We ran hybrid DFT (HSE06) on LaSc(BO3)2 (space group #4) and found that its theoretical electronic band gap is 6.31 eV.
We ran hybrid DFT (HSE06) on GdTiTaO6 (space group Pna21) and found that its theoretical electronic band gap is 4.82 eV.
We ran DFT (r2SCAN) on a neutral S vacancy in NaLiSc2Hf4S12 (space group Cm) (S-rich) and found that its defect formation energy is 4.30 eV.
Experiment gives ScNbO4 (P2/c) an optical gap of 4.8 eV (from a fit with excitons, not a Tauc plot, at room temperature, by diffuse reflectance, on a powder). We ran DFT (r2SCAN) on ScNbO4 (space group #12) and found that its theoretical Eg (direct) is 4.21 eV.
We ran r2SCAN+rVV10 on Na2Ca2Th3N6 (space group #166) and found that its theoretical electronic band gap is 1.80 eV.
When the (213) surface of LuSc2WRu4 (space group I4/mmm) is calculated with DFT (r2SCAN), the surface formation energy is 2.31 J/m².
We ran hybrid DFT (HSE06) on GaV3O9 (space group #15) and found that its theoretical electronic band gap is 3.95 eV.
We ran r2SCAN+U on ZnNiO2 (space group #166) and found that its K0 is 202 GPa.